crystal  space group  system  functional  average volume per atom [Å³/atom]  measured
Pu<sub>3</sub>Ga<sub>4</sub>Al<sub>5</sub>  P4/mmm, tetragonal  -  r2SCAN  19.3  -
Li<sub>4</sub>Ag<sub>2</sub>Al  Cmmm, orthorhombic  -  r2SCAN+rVV10  17.5  -
HgF  I4/mmm  -  r2SCAN  18.5  volume = 18.25 Å³/atom (diffraction)
YNiSb  R-3m, rhombohedral  no spin  r2SCAN  21.6  YNiSb (F-43m): volume = 20.96 Å³/atom (diffraction)
Ba3FeO5  Ibam  -  r2SCAN+U  17.3  -
CeMg<sub>8</sub>C  P4/nmm, tetragonal  -  r2SCAN  21.7  -
double perovskite Cs2TlAgCl6  -  -  r2SCAN  29.8  -
Bi(BF<sub>4</sub>)F<sub>2</sub>  P4/nmm, tetragonal  -  r2SCAN  14.9  -
GdMgPt<sub>2</sub>  Fm-3m, cubic  -  r2SCAN  19.1  -
PbCu<sub>2</sub>SiS<sub>4</sub>  Ama2, orthorhombic  -  r2SCAN  20.1  -
lutetium oxyfluoride  R-3m, rhombohedral  -  r2SCAN+D4  12.3  -
KAgCrO4  P1  no spin  r2SCAN+U  16.3  -